Computed values

formula & space group & system & experiment & theory & remark & result \\
\hline
Hf2Zn & I4/mmm & - & - & PET-MAD-S 1.6 (machine-learned potential) & - & isotropic shear modulus μ (Hill approximation) 44.18 GPa; Hill-averaged Young's modulus 116.3 GPa; C11 156.8 GPa; C12 51.77 GPa; C13 101.6 GPa; C33 136.1 GPa \\
BaZrO3 & I4/mcm & uniaxial strain ∥ [001]: -1% & unstrained BaZrO3 (Pm-3m): volume = 14.73 Å³/atom (diffraction) & SevenNet-0 (machine-learned potential) & doubtful & atomic volume 15.3 Å^3/atom \\